Computed values

Al₂NP [R3m, rhombohedral] by PET-MAD-S 1.6 (machine-learned potential) => min. optical phonon freq. at Γ (imag. as negative) 165.7 cm^-1
Ta₃CN₂ [Amm2, orthorhombic] by DFT (PBEsol) => volume 11 Å³/atom
ordered ScIn₀.₅Ga₀.₅S₃ [R3, rhombohedral] by r2SCAN meta-GGA => mass density 3.715 g/cm^3, average nearest-neighbor distance ⟨d_NN⟩ 2.486 Å, unit-cell parameter a 6.445 Å, lattice constant c 17.40 Å, average distance from the S site to its 4 nearest neighbors 2.581 Å
FeNiSi₂ [P2₁, monoclinic], -1.5% equibiaxial strain in (001) by MACE-MPA-0 (machine-learned potential) => strain energy E_s 6.610 meV atom⁻¹, average in-plane normal stress (+ tensile, − compressive) -6.805 GPa
Li₁₃Sn₅ [P3̄m1, trigonal], -0.8% axial strain in the [11̄00] direction by DFT (PBE) => density of states within about 0.4 eV of the Fermi energy 0.183 states/eV per atom
rock-salt CsCl by GW (G₀W₀@PBE) => calculated band gap E_g 7.6 eV; vs expt.: CsCl (Pm-3m): band gap 8.3 eV
Sn₄Ge₂Se₃Te₃ [P2/m, monoclinic], under 8 GPa pressure by PET-MAD-S 1.6 (machine-learned potential) => volume 25 Å³/atom
Pt₆ZnAl [P4/mmm, tetragonal] by DFT (PBEsol) => density of states within about 0.2 eV of the Fermi energy 0.758 states/eV per atom
HgGaSSe, nanosheet, biaxial strain ε_∥ = +2% by DFT (PBE) (remark: doubtful) => work function φ 6.2 eV
ZrNb2CN2 [P-3m1] by MACE-MPA-0 (machine-learned potential) => bulk modulus B_0 269 GPa
Mo₃ReS₆Se₂ [Cm, monoclinic], -2.25% equibiaxial strain in (100) by GFN1-xTB (tight binding) => density of states within about 0.4 eV of the Fermi energy 0.245 states/eV per atom
MgGeI₄, nanosheet by PET-OMat-S (machine-learned potential) => E_form -0.8 eV atom⁻¹
Ni₃Sn₄ [C2/m, monoclinic], +0.5% equibiaxial strain in (001) by DFT (PBEsol) => volume 18 Å³/atom; vs expt.: unstrained Ni3Sn4 (C2/m): volume 17.86 Å³/atom (diffraction)
demicheleite-(Br) (BiSBr) [Pnma], +3% biaxial strain in the (100) plane, other dimensions held by PBE+D3(BJ) => electron band mass 0.41 mₑ
ScTaSbP [P6̄m2, hexagonal], uniaxial [11̄00] strain of +2.4%, laterally clamped by PET-OMat-S (machine-learned potential) => strain energy E_s 4.943 meV atom⁻¹, tension-positive uniaxial stress 3.216 GPa
ordered Mg₀.₈Zn₀.₂O [I4/mmm, tetragonal] by r2SCAN meta-GGA => calculated minimum direct band gap 4.131 eV
rock-salt SnSb [Fm3̄m, cubic], biaxially strained by +3% in the (001) plane, cell otherwise fixed by r2SCAN meta-GGA => average nearest-neighbor distance ⟨d_NN⟩ 3.071 Å, shortest Sb nearest-neighbour distance 3.071 Å, longest Sb–X distance (X = first-shell neighbor) 3.163 Å
Ti2PdAu [Pmm2] by DFT (PBEsol) => longest Pd–X distance (X = first-shell neighbor) 2.915 Å
MoS₂ [P2₁/m, monoclinic] by DFT-LDA => density of states within about 0.4 eV of the Fermi energy 0.333 states/eV per atom
marcasite-type FeP₂ [Pnnm, orthorhombic] by r2SCAN meta-GGA => hole conductivity effective mass (directional harmonic mean) 1.679 mₑ, polycrystalline shear modulus in the Voigt-Reuss-Hill approximation 170.3 GPa, E_VRH 393.6 GPa, Poisson's ratio (Voigt–Reuss–Hill average) 0.156, longitudinal acoustic velocity (polycrystalline average) 8.967 km s⁻¹
Sn₂OF₅ [C2/m, monoclinic] by DFT (PBE) => volume 15 Å³/atom; vs expt.: volume 14.19 Å³/atom (293 K, diffraction)
SnWO₅ [Pm, monoclinic], -0.5% equibiaxial strain in (001) by DFT (PBEsol) => longest O–X distance (X = first-shell neighbor) 2.171 Å, out-of-plane strain ε_⊥ for the (001) orientation 0.147 %
Sc3SnC [Pm-3m], on the lattice of Sc3AlC by DFT-LDA => density of states within about 0.2 eV of the Fermi energy 0.485 states/eV per atom
Ti₅NiBSi₂ [Amm2, orthorhombic], biaxially strained by +2% in the (001) plane, cell otherwise fixed by DFT (PBEsol) (remark: doubtful) => strain energy E_s 12.32 meV atom⁻¹
ordered Hf₀.₅Zr₀.₅SiO₄ [P2, monoclinic] by r2SCAN meta-GGA => hole conductivity effective mass (directional harmonic mean) 1.478 mₑ
MgCd5S6 [Cm] by PET-OMat-S (machine-learned potential) => E_form -0.8 eV atom⁻¹
In3Ag5O4 [C2/m] by r2SCAN meta-GGA (remark: doubtful: it relaxed to a cell whose proportions differ from the given one's by over 8%) => volume 19 Å³/atom
ordered HgSe₀.₂Te₀.₈ [Imm2, orthorhombic] by PET-OMat-S (machine-learned potential) (remark: without LO-TO splitting) => top zone-centre optical mode 146 cm^-1
NaTaN₂ [R3̄m, rhombohedral], +3% equibiaxial strain in (0001) by HSE06@PBE => calculated minimum direct band gap 3.041 eV
YScTa₂O₈ [P2, monoclinic] by SevenNet-l3i5 (machine-learned potential) => volume 13 Å³/atom
GeSiN₂O [P2₁, monoclinic] by GW (G₀W₀@PBE) => calculated minimum direct band gap 5.730 eV
NiPt₃Ge₂Si₂ [Pm, monoclinic] by MACE-MPA-0 (machine-learned potential) => volume 15 Å³/atom